First-principles data

Ca2Zn3Al (R-3m) by DFT (PBE) -> formation energy -0.30 eV/atom
rhombohedral BiCmBr$_6$ (R3, #146) by r2SCAN+rVV10 -> formation energy -1.41 eV/atom
orthorhombic NaSbS$_2$ (sodium antimony disulfide) (Pna2$_1$, #33) by HSE06+D3 -> formation energy -0.74 eV/atom
rhombohedral Ta$_4$RuC$_3$ (R$\bar{3}$m, #166) by DFT (PBE) -> formation energy -0.51 eV/atom
litharge (lead monoxide) by HSE06+D3 -> formation energy -1.05 eV/atom [lab value: formation enthalpy = -219 kJ/mol (α, tetragonal)]
triclinic Se$_2$Br$_2$·H$_2$O (P$\bar{1}$, #2) by r2SCAN+D4 -> formation energy -0.46 eV/atom
cubic RbCoCrF$_6$ (F$\bar{4}$3m, #216) by r2SCAN+U -> formation energy -2.82 eV/atom
BaPtO3 (P63/mmc) by vdW-DF3-opt2 -> formation energy -1.69 eV/atom
rhombohedral LaIrH$_6$ (R$\bar{3}$m, #166) by r2SCAN meta-GGA -> formation energy -0.51 eV/atom
monoclinic BaFeO$_3$ (C2/c, #15) by r2SCAN+U -> formation energy -2.13 eV/atom
RbAlF4 (P4/mmm) by r2SCAN+rVV10 -> formation energy -3.69 eV/atom
tetragonal SbPS$_4$ (antimony thiophosphate) (I4$_1$, #80) by DFT (PBE) -> formation energy -0.18 eV/atom
K2W4O13 (Fmm2) by r2SCAN+U -> formation energy -2.20 eV/atom
RbGaSnTe4 (I222), no spin by r2SCAN+rVV10 -> formation energy -0.56 eV/atom
monoclinic Tl$_2$CrNbCl$_6$ (C2/m, #12) by r2SCAN meta-GGA -> formation energy -1.27 eV/atom
orthorhombic TiMn$_2$Pt$_3$Sn$_3$ (Imm2, #44) by r2SCAN+rVV10 -> formation energy -0.65 eV/atom
orthorhombic CrSi$_2$ (chromium disilicide) (Fddd, #70) by DFT (PBE) -> formation energy -0.32 eV/atom [lab value: CrSi2 (hexagonal, P6222): formation enthalpy = -100.5 kJ/mol (298 K)]
FeCr2O4 (I41/amd) by r2SCAN meta-GGA -> formation energy -2.14 eV/atom [lab value: FeCr2O4 (Fd-3m): formation enthalpy = -1446 kJ/mol (298 K)]
monoclinic HfGeS$_3$ (P2$_1$/m, #11) by HSE06+D3 -> formation energy -1.18 eV/atom
orthorhombic ScF$_3$ (scandium trifluoride) (Cmmm, #65) by r2SCAN+rVV10 -> formation energy -4.22 eV/atom [lab value: ScF3 (Pm-3m): formation enthalpy = -1629.2 kJ/mol (298 K)]
CrB-type scandium monosilicide by r2SCAN meta-GGA -> formation energy -0.87 eV/atom
copper aluminate spinel by r2SCAN meta-GGA -> formation energy -2.51 eV/atom [lab value: formation enthalpy = -1824 kJ/mol (powder, DSC of the reaction with CO)]
Eu2HfZrO6 (Fm-3m) by DFT (PBE) -> formation energy -3.20 eV/atom
trigonal Ni$_3$PdTe$_4$ (P$\bar{3}$m1, #164) by r2SCAN meta-GGA -> formation energy -0.19 eV/atom